## SbB2N3 in #155, in the unit cell of AlB2N3
r2SCAN results
calculated band gap: 0.00 eV

## ZrTi4Nb3N8 in R3m
LDA results
lattice constant a: 3.024 angstrom
length of lattice vector c: 59.74 angstrom
crystal density: 7.091 g/cm^3
mean distance to the closest neighbouring atom: 2.123 angstrom
shortest bond length from N to its first coordination sphere: 2.083 angstrom
maximum distance from N to its first-shell neighbors: 2.225 angstrom

## NaCr2F7 in C2/c
r2SCAN results
maximum local spin moment: 2.840 μB

## CuTe (copper monotelluride) in #216
PBE results
V/N: 26.1 Å³/atom
observed: CuTe (Pmmn): volume = 21.37 Å³/atom (diffraction)